Simulation summary

- K2 Se5 Sn2 (C2/c), at p = 1.5 GPa: PET-MAD-S 1.6 (machine-learned potential) V/N 28.7 A^3/atom
- Ta4WNbC6 (P3m1): PET-OMAD-S (machine-learned potential) c44 199.4 GPa
- Co1 Cu2 S4 Sn1 (C2): PET-OMat-S (machine-learned potential) bulk modulus B0 73 GPa
- Cl2 Co1 (P-3m1), constrained to the CoBr2 lattice: LDA frequency of the lowest Γ-point optical mode (negative values denote imaginary frequencies) 161.0 1/cm
- NiFe (C2/m), +3% uniaxial strain along [010], other dimensions held: PBE mean NN distance 2.519 Å, minimum first-shell distance around Fe 2.512 Å, longest Fe bond length in the first coordination shell 2.584 Å
- Se1 Te1 Zr1, sheet, uniaxial strain of +2% in the sheet plane, transverse to the shortest primitive vector: PET-MAD-S 1.6 (machine-learned potential) energy relative to the unstrained structure 3.049 meV atom⁻¹, σ2D (uniaxial, tensile positive) 1.100 N/m
- Ag5 Cu1 Sn2 (Pmm2): PW91 E_form 0.03 eV per atom
- NiAg (R-3m), +1.5% uniaxial strain along [0001], other dimensions held: PBE Fermi-surface average of vF 3.103 10⁵ m/s
- Ag1 As1 Hg1 S3 (Cc), (001) in-plane biaxial strain of -1%: HSE06@PBE computed Eg^dir 2.214 eV; vs expt.: unstrained Ag1 As1 Hg1 S3 (Cc): band gap = 1.9 eV (powder)
- La1 Pr1 Si4 Zn6 (P6/mmm), (0001) in-plane biaxial strain of -1.2%: PBEsol V/N 17.1 A^3/atom
- Ag3 Nb1 S4 (P-43m): PBEsol computed Eg^dir 1.985 eV
- SiSn (P3m1): LDA volumetric mass density 4.646 g/cm³, mean NN distance 2.502 Å, unit-cell edge length a 4.178 Å, c lattice constant 10.41 Å, average nearest-neighbor distance at the 4-coordinate Sn site 2.671 Å
- anatase TiO2: PBE0 computed bandgap 4.36 eV; vs expt.: band gap = 3.2 eV (anatase, bulk)
- Hg1 Pb1 S1 Se1 (P63mc): LDA (remark: doubtful) electron effective mass 0.09 mₑ
- S3 Se5 Ti3 W1 (Pm), (001) in-plane biaxial strain of +1.5%: PBE+D3(BJ) electronic density of states near the Fermi level (within about 0.4 eV) 0.538 states/eV per atom, energy relative to the unstrained structure 4.444 meV atom⁻¹, mean biaxial stress (tension positive) 2.646 GPa
- fcc Ir (Fm-3m): LAK electronic density of states near the Fermi level (within about 0.2 eV) 0.917 states/eV per atom, Fermi-surface average of vF 7.861 10⁵ m/s, isotropically averaged Drude plasma energy 10.47 eV, orientation-averaged ρλ product 3.838 10⁻¹⁶ Ω m²; vs expt.: Ir (Fm-3m): product of resistivity and mean free path = 3.8 10⁻¹⁶ Ω m² (film, 295 K, by Fuchs' model, Fuchs-Sondheimer fit of resistivity against thickness)
- Ga3 Li1 (Pm-3m), (111) in-plane biaxial strain of -1.6%: LDA (remark: doubtful) Fermi-surface average of vF 12.56 10⁵ m/s
- C4 Hf3 Ta1 (P4/mmm): r²SCAN+SOC electronic density of states near the Fermi level (within about 0.2 eV) 0.168 states/eV per atom
- Hf1 P1 (Fm-3m): PBE computed bandgap 0.00 eV
- Al1 In1 O6 Zn3 (R3m), (0001) in-plane biaxial strain of +1%: PBEsol V/N 11.6 A^3/atom
- Ge1 Si3 (Pmn21), (010) in-plane biaxial strain of +1.5%: PBEsol longest Ge bond length in the first coordination shell 2.417 Å, lattice strain Δd/d0 of the (010) planes -0.692 %
- La2 Ni1 O6 Si1 (P-1): r²SCAN total magnetic moment per atom 0.20 μB/atom
- Hf3 N6 Ti1 Zr2 (C2/m), +2.4% axial strain in the [001] direction: PBEsol computed bandgap 0.00 eV
- Cu1 O4 Sn3, sheet: revPBE electronic density of states near the Fermi level (within about 0.2 eV) 0.268 states/eV per atom, largest local magnetic moment (spin contribution) 0.002 μB
- Cu2 Ni1 Pt1 (C2/m): EAM (force field) V/N 11.7 A^3/atom
- Au1 I4 Li1 (P21/c), (001) in-plane biaxial strain of +1%: HSE06@PBE computed bandgap 0.94 eV
- Cl1 Cu2 N1 (C2): PBEsol electronic density of states near the Fermi level (within about 0.2 eV) 0.439 states/eV per atom, Fermi-surface average of vF 3.666 10⁵ m/s
- BaSrHf2O6 (Pmm2), +3% biaxial strain in the (100) plane: PBE unit-cell edge length a 4.120 Å, length of lattice vector b 8.610 Å, c lattice constant 4.305 Å, volumetric mass density 7.372 g/cm³, mean NN distance 2.237 Å, minimum first-shell distance around Sr 2.724 Å
- Be3 Mg1 S2 Te2 (R3m): vdW-DF-cx E_form -0.73 eV per atom
- C3 Nb2 Si1 Ta2 (R3m), +0.75% axial strain in the [0001] direction: LDA electronic density of states near the Fermi level (within about 0.2 eV) 0.514 states/eV per atom, energy relative to the unstrained structure 0.580 meV atom⁻¹, uniaxial stress (tension positive) 2.161 GPa
- CoCu (P-6m2), +2.25% biaxial strain in the (10-10) plane: PBEsol c lattice constant 4.277 Å, volumetric mass density 9.025 g/cm³, mean NN distance 2.443 Å, minimum first-shell distance around Co 2.443 Å, longest Co bond length in the first coordination shell 2.582 Å, lattice strain Δd/d0 of the (10-10) planes -1.765 %
- Ba3 O9 Ti2 Zr1 (P4mm), under biaxial strain of +2.25% in the (001) plane, other dimensions fixed: PBEsol energy relative to the unstrained structure 15.08 meV atom⁻¹, mean biaxial stress (tension positive) 8.038 GPa